Computed values

ordered In$_{0.5}$Ga$_{0.5}$Se (No. 44), two-dimensional (2D) nanosheet, 2 monolayers by r2SCAN-L -> calculated minimum vertical band gap 1.531 eV
K2SnBr4 (C2/m) by HSE -> calculated minimum vertical band gap 3.278 eV
Y$_2$OS$_2$ (No. 14) by HSE -> calculated minimum vertical band gap 3.687 eV
SrMg3SnN4 (Cm), (010) surface, 6.9 Å film by HSEsol -> calculated minimum vertical band gap 0.905 eV
PdRbCsSe$_2$ (No. 44), (100) slab, 11.5 Å thick by HSE -> calculated minimum vertical band gap 0.944 eV
Pb$_3$MgS$_4$ (No. 166) by HSE -> calculated minimum vertical band gap 1.221 eV
ZnSr$_2$PAs (No. 36), (110) slab, 12.2 Å thick by r²SCAN -> calculated minimum vertical band gap 1.018 eV
aluminum monoxycarbide (No. 122), (110) slab, 7.8 Å thick by GGA-PBEsol -> calculated minimum vertical band gap 1.175 eV
RhNaRb$_2$Br$_6$, (10$\bar{1}$0)-oriented slab, ≈13-Å-thick layer with the outermost Rb substituted by Tl, indices in the ordered crystal's lattice basis by HSE -> calculated minimum vertical band gap 2.948 eV
TaRb$_2$FrTe$_4$ (No. 121), (100) slab, 8.7 Å thick by HSE -> calculated minimum vertical band gap 2.109 eV
OsTaSb (No. 216), (110) slab, 10.9 Å thick by HSEsol -> calculated minimum vertical band gap 0.450 eV
corundum-type titanium(III) oxide (No. 167), (11$\bar{2}$0) slab, 7.6 Å thick by HSE -> calculated minimum vertical band gap 0.903 eV
ordered Ga$_{0.75}$Al$_{0.25}$As (No. 156), (11$\bar{2}$0) slab, 4.0 Å thick by GGA-PBEsol -> calculated minimum vertical band gap 1.809 eV [experiment: Ga0.75Al0.25As (alloy, F-43m): band gap 1.81 eV (film, 300 K, direct, reflectivity)]
aluminum monotelluride (No. 12), two-dimensional (2D) nanosheet, 2 monolayers by HSE06@PBE -> calculated minimum vertical band gap 2.481 eV
Pb2CdSnTe4 (R3m), (11-20) surface, 6.7 Å film by HSE -> calculated minimum vertical band gap 0.745 eV
CdSr$_2$TeO$_6$ (No. 12), (010) slab, 5.7 Å thick by r2SCAN+D4 -> calculated minimum vertical band gap 1.708 eV [experiment: bulk CdSr2TeO6 (P21/c): band gap 3.8 eV (powder, diffuse reflectance)]
Mg$_2$BaO$_3$ (No. 71) by HSE -> calculated minimum vertical band gap 4.928 eV
Na4CdAs2 (R-3m), (11-20) surface, 12.8 Å film by r²SCAN -> calculated minimum vertical band gap 0.661 eV
ZrGe2O6, (10-11) film, about 12 Å thick (on the ordered crystal's own axes), with Se for the outermost O by LDA -> calculated minimum vertical band gap 2.185 eV
As (P-3m1), sheet, 2 layers by LDA+SOC -> calculated minimum vertical band gap 1.478 eV [experiment: bulk As (orthorhombic, Cmce): band gap 0.3 eV (approximate, electrical gap, conductivity vs temperature)]
ordered CaS$_{0.8}$Se$_{0.2}$ (No. 12), (110) slab, 7.6 Å thick by HSE12s -> calculated minimum vertical band gap 2.935 eV
Tl$_2$KBr$_3$ (No. 71) by HSE -> calculated minimum vertical band gap 3.740 eV, orientationally averaged effective hole mass (harmonic average) 0.678 mₑ
Bi$_2$Mg$_6$N (No. 225), (111) slab, 10.4 Å thick by HSE -> calculated minimum vertical band gap 0.658 eV
bismuth oxide (No. 60), (010) slab, 5.2 Å thick by r²SCAN -> calculated minimum vertical band gap 3.381 eV [experiment: bulk Bi2O3 (β, tetragonal, P-421c): band gap 2.58 eV]
ordered Sr$_{0.5}$Ca$_{0.5}$AgAs (No. 164), (11$\bar{2}$0) slab, 11.1 Å thick by HISS -> calculated minimum vertical band gap 0.753 eV
CuScSrSSe$_2$ (No. 63), (110) slab, 11.2 Å thick by MS-B86bl -> calculated minimum vertical band gap 1.467 eV
TiWO$_4$, (110)-oriented slab, t$_{film}$ ≈ 7 Å, surface ∥ parent {100}_tet, Se replacing the outermost O by HSE -> calculated minimum vertical band gap 0.701 eV
CsAuClF2 (C2/m), (100) surface, 9.4 Å film by HSE -> calculated minimum vertical band gap 2.814 eV
CeCs$_2$I$_6$ (No. 225) by HSE -> calculated minimum vertical band gap 1.898 eV
ordered Mg$_{0.5}$Zn$_{0.5}$Se (No. 31), (100) slab, 6.1 Å thick by HSEsol -> calculated minimum vertical band gap 3.248 eV
InYSe$_3$ (No. 156), two-dimensional (2D) nanosheet, 1L by LDA -> calculated minimum vertical band gap 0.267 eV
Bi$_3$Te$_2$Se$_2$ (No. 12), (110) slab, 8.3 Å thick by HSE -> calculated minimum vertical band gap 0.305 eV